[hybrid DFT (HSE06)] AlCuPt(1 1 0) (space group F-43m), 10.2 Å thick layer (remark: doubtful: it includes the strain energy of another functional's geometry): E_surf = 1.1 J/m^2
[rev-vdW-DF2] AgCu4(0 0 1) (space group C2/m), 8.2 Å thick layer (remark: doubtful): DOS near E_F (about ±0.2 eV) = 0.362 states/eV per atom
[hybrid DFT (HSE06)] tritin tetraoxide (space group P2_1/c), Ru dopant on a Sn site (3-fold site), substitution level 1/12: computed maximum bandgap in the neighbourhood of the Fermi energy = 1.581 eV, computed highest occupied to lowest unoccupied eigenvalue gap = 1.581 eV [experiment: Sn3O4 (P21/c): band gap = 2.61 eV (nanostructure, diffuse reflectance)]
[DFT-PBEsol] CGa2LaOs2 (space group P4/mmm): DOS near E_F (about ±0.4 eV) = 0.478 states/eV per atom
[DFT-PBEsol] Ag8In3(1 0 0) (space group C2/m), 13.5 Å thick layer: E_surf = 1.1 J/m^2
[DFT (r2SCAN)] Mg2OsRuO8 (space group P2) (remark: doubtful): density = 6.006 g/cm3, average nearest-neighbour interatomic distance = 1.896 Å, unit-cell edge length a = 4.574 Å, length of lattice vector b = 5.614 Å, lattice parameter c = 5.042 Å, angle between the a and c axes of the conventional cell = 92.06 degrees
[vdW-DF3-opt1] ilmenite-type zinc tin trioxide (space group R-3), Se dopant on a Sn site, substitution level 1/8 (remark: doubtful: it includes the strain energy of another functional's geometry): substitution energy E_sub = 4.0 eV
[hybrid DFT (HSE06)] iron thiochromite (space group C2/m) (remark: doubtful: it includes the strain energy of another functional's geometry): E_form = -0.2 eV atom⁻¹ [experiment: FeCr2S4 (Fd-3m): formation enthalpy = -488 kJ/mol, or -0.723 eV per atom (at 298 K, by galvanic cell measurements)]
[hybrid DFT (HSE06)] AlSr, slab model of the (11-20) surface, thickness ~9 Å, Sn replacing the outermost Al atoms: work function Φ = 3.3 eV
[WC] Cu3SbSe4 (space group I-42m), Ga dopant on a Cu site (site 2 of 2), substitution level 1/12: DOS near E_F (about ±0.4 eV) = 0.413 states/eV per atom
[hybrid DFT (HSE06)] As2Ca2Ra(11-20) (space group P-3m1), 7.3 Å thick layer: computed smallest valence-to-conduction band gap at the same k-point = 1.239 eV
[hybrid DFT (HSE06)] InPt3 (space group C2/m), Pb dopant on an In site, substitution level 1/8: substitution energy E_sub = 1.3 eV
[HISS] Sc2RuGeSi (space group C2/m), (010) surface, 4.0 Å film: work function Φ = 4.0 eV
[hybrid DFT (HSE06)] Ag2AlTe3(0 1 0) (space group Cc), 13.3 Å thick layer: work function Φ = 5.8 eV
[r2SCAN+rVV10] Ba2Ge3NiPt4 (space group P-4m2), neutral Ni on the Ge site (4-fold site), pure-element reservoirs, 30-atom supercell: E_form = 1.6 eV
[DFT-PBEsol] AsC2Hf4S(11-20) (space group P-6m2), 5.0 Å thick layer: DOS near E_F (about ±0.2 eV) = 0.525 states/eV per atom